HgNiC2O6 in R-3 by PBE+U -> magnetic moment per atom 0.20 μ_B/atom
vysotskite (PdS) by PBE -> formation energy per atom -0.37 eV per atom [lab value: formation enthalpy -75 kJ/mol]
ZrSe2, isolated sheet by optB88-vdW -> wavenumber of the lowest-lying optical phonon at the Brillouin zone centre (negative if imaginary) 92.32 cm^-1
elpasolite Rb2NaCrF6 by PBE -> compression modulus 40 GPa
Cu6PtGa in P4/mmm by PET-OMat-S (machine-learned potential) -> elastic constant C44 68.31 GPa
Hf2MoTi2N5 in Imm2 by LDA (remark: doubtful: it includes the strain energy of another functional's geometry) -> formation energy per atom -2.03 eV per atom
VSn3S8, isolated sheet, +1.5% in-plane biaxial strain by PBE (remark: doubtful: the cells may be in different spin or electronic states, so their differences needn't come from the stated change) -> magnetic moment per atom 0.08 μ_B/atom
ZnIn4SiN6 in Cm by SevenNet-0 (machine-learned potential) -> formation energy per atom -0.19 eV per atom
Pt2IrAg in C2/m, on the lattice of Ru2IrAg by PW91 -> calculated VBM–CBM gap 0.00 eV
ScGa3O6 in R3 by GFN1-xTB (tight binding) -> V/N 10.1 Å³ per atom
In2GaAs3 in P3m1, keeping the In2GaP3 lattice by PBE -> elastic constant C44 24.02 GPa
AgCuAuSn in F-43m by WC (remark: doubtful) -> average DOS within approximately ±0.2 eV of the Fermi level 0.220 states/eV per atom
Sn4S5Se3 in Cm by PBEsol -> distance from tin to the closest atom in its first coordination shell 2.575 angstrom, largest Sn–ligand distance in the first coordination shell 2.706 angstrom
marcasite FeS2 by PBE (remark: doubtful) -> directional harmonic mean hole mass ⟨1/m_h*⟩⁻¹ 0.884 mₑ
In5P4As in I-4 by GW (G0W0 from PBE) -> calculated minimum vertical band gap 0.905 eV
MgS in P63mc by PBE (remark: without LO-TO splitting) -> highest phonon wavenumber at q = 0 (without LO–TO splitting) 405 cm^-1 [lab value: MgS (Fm-3m): highest zone-centre phonon 240 cm⁻¹ (infrared spectroscopy)]
ScLaLuAlO6 in R3 by r²SCAN (remark: doubtful: it includes the strain energy of another functional's geometry) -> formation energy per atom -3.70 eV per atom
Cs4CrPtF12 in R-3m by PBE -> formation energy per atom -2.48 eV per atom
SnO, isolated sheet, uniaxial ε = +4% along the shortest lattice translation by PBE -> IP 5.22 eV
MgZn3O4 in Pm, at 6 GPa by GW (G0W0 from PBE) -> calculated minimum vertical band gap 2.617 eV [lab value: Mg0.25Zn0.75O (alloy, wurtzite, P63mc): band gap 3.8 eV (film, 300 K, optical absorption)]
CdCl2 in P-4m2 by HSE06@PBE -> calculated VBM–CBM gap 4.23 eV [lab value: CdCl2 (phase not stated): band gap 6.7 eV (35 K, approximate, onset of interband transition above exciton peak, reflectance)]
TaAsCl in R3m by PBE+D3(BJ) -> V/N 19.3 Å³ per atom
B2 MgY in Pm-3m by SevenNet-l3i5 (machine-learned potential) (remark: without LO-TO splitting) -> highest phonon wavenumber at q = 0 (without LO–TO splitting) 180 cm^-1
Na3ClI2 in P-3m1, biaxially strained by +3% in the (0001) plane by PBE+D3 -> V/N 30.3 Å³ per atom